Calculated properties

DFT-PBEsol run on B-type Nd2O3 (C2/m) (remark: 4f levels left out) finished: theoretical smallest direct band-gap energy Eg,dir = 3.74 eV [measured: Nd2O3 (C-form, Ia-3): optical gap 4.0 eV (film, 298 K, UV absorption edge)]
hybrid DFT (HSE06) run on cubic radium titanium fluoride RaTiF6 (Fm-3m) finished: theoretical smallest direct band-gap energy Eg,dir = 7.31 eV, mass density = 3.43 g/cm³, E_compound − E_competing phases = 30 meV atom⁻¹
hybrid DFT (HSE06) run on orthorhombic lanthanum actinium sulfide LaAcS3 (Pnma) finished: theoretical smallest direct band-gap energy Eg,dir = 1.94 eV
DFT (r2SCAN) run on rhombohedral barium strontium vanadium oxide BaSr2V2O8 (R-3m) finished: theoretical smallest direct band-gap energy Eg,dir = 4.27 eV
hybrid DFT (HSE06) run on trigonal potassium barium bismuth chloride KBaBiCl6 (P-31c) finished: theoretical smallest direct band-gap energy Eg,dir = 4.87 eV
hybrid DFT (HSE06) run on hexagonal LiBaPO4 (P6_3) finished: theoretical smallest direct band-gap energy Eg,dir = 6.61 eV, mass density = 4.02 g/cm³, E_compound − E_competing phases = -5 meV atom⁻¹
hybrid DFT (HSE06) run on rhombohedral zinc gold gallium oxide ZnAuGaO3 (R3m) finished: theoretical smallest direct band-gap energy Eg,dir = 2.46 eV
DFT (r2SCAN) run on hexagonal BN (P6_3mc) finished: theoretical smallest direct band-gap energy Eg,dir = 3.00 eV [measured: BN (hexagonal (layered), P63/mmc): smallest direct gap 6.42 eV (film, 300 K, photocurrent excitation spectroscopy)]